* Zr₂SiGeO₈ (space group #119): DFT-HSE06 calculated Eg (direct) 6.793 eV
* carbon diselenide (space group #167): r²SCAN0 calculated Eg (direct) 3.819 eV
* FeNb₂S₆ (space group #8), uniaxially strained by +1.6% along [010], zero transverse strain: HSE06+D3 calculated Eg (direct) 1.906 eV, elastic strain energy 2.889 meV per atom, axial stress under uniaxial loading (tensile positive) 2.723 GPa
* C₁₂H₁₄N₂O₂Se₄ (space group #14): HSE06+D3 calculated Eg (direct) 1.851 eV
* ScPb₂TaO₆ (space group #127): DFT-HSE06 calculated Eg (direct) 2.856 eV
* Hg₃HfSe₂Br₆ (space group #14), under +1.12% shear between [100] and [010]: DFT-HSE06 calculated Eg (direct) 3.079 eV, elastic strain energy 0.066 meV per atom, shear stress 0.118 GPa
* GeSi2O6 (space group C222): HSE06@PBE calculated Eg (direct) 6.711 eV
* Zn₂LaAuTe₄ (space group #10), under an applied pressure of 1 GPa: DFT-HSE06 (remark: doubtful) calculated Eg (direct) 0.311 eV
* C₁₆H₂₂O₈ (space group #2), under an applied pressure of 1 GPa: HSE06+D3(BJ) calculated Eg (direct) 3.923 eV, directionally averaged hole effective mass (harmonic mean) 2.905 m0
* RbLiGeF6 (space group P312): DFT-HSE06 calculated Eg (direct) 8.708 eV
* C₁₀H₁₄O₄Pt (space group #2), under an applied pressure of 4 GPa: TASK calculated Eg (direct) 2.776 eV
* Ga₃Al₅PAs₇ (space group #6), uniaxial [001] strain of -1.6%: DFT-HSE06 calculated Eg (direct) 1.842 eV, elastic strain energy 2.611 meV per atom, axial stress under uniaxial loading (tensile positive) -2.213 GPa
* Li₄HF₃ (space group #221): TPSSh calculated Eg (direct) 8.336 eV
* BaLuLiTe₃ (space group #11): LAK calculated Eg (direct) 1.386 eV
* cadmium carbodiimide (space group #166), (0001) biaxial strain, ε = -1.6%: DFT-HSE06 calculated Eg (direct) 3.768 eV, elastic strain energy 3.152 meV per atom, average in-plane normal stress (+ tensile, − compressive) -2.228 GPa
* Pb₄Zn₄Se₇Te (space group #156): DFT-PBEsol (remark: doubtful: the gap is so narrow that the bands may be crossed or inverted) calculated Eg (direct) 0.537 eV
* Sn₆H₁₈F₂N₂Pd (space group #12), under an applied pressure of 6 GPa: DFT-HSE06 calculated Eg (direct) 2.888 eV
* orthorhombic Cu₃AsS₄: DFT-HSE06 calculated Eg (direct) 0.844 eV; vs experiment: smallest direct gap = 1.44 eV (optical and photocurrent spectra)
* In₅GaSe₆ (space group #8), (001) biaxial strain, ε = +1%: r²SCAN+D3(BJ) calculated Eg (direct) 0.639 eV
* C₁₆H₈N₂ (space group #2), under an applied pressure of 2 GPa: HSE06+D3 calculated Eg (direct) 2.036 eV, directionally averaged hole effective mass (harmonic mean) 2.148 m0
* Ag₅PO₄Te (space group #129): DFT-HSE06 calculated Eg (direct) 1.727 eV
* MgCd3Zn2S6 (space group P3m1), on the lattice of MgCd3Zn2Se6: DFT-HSE06 calculated Eg (direct) 2.124 eV, directionally averaged hole effective mass (harmonic mean) 0.572 m0
* AlGaO₃ (space group #15), lattice fixed to that of ScGaO₃: SCAN calculated Eg (direct) 2.442 eV; vs experiment: AlGaO3 (alloy, R-3c): band gap = 6.45 eV (film, XPS energy-loss onset)
* Ca₄Ga₆O₁₂S (space group #217): DFT (LDA) calculated Eg (direct) 2.716 eV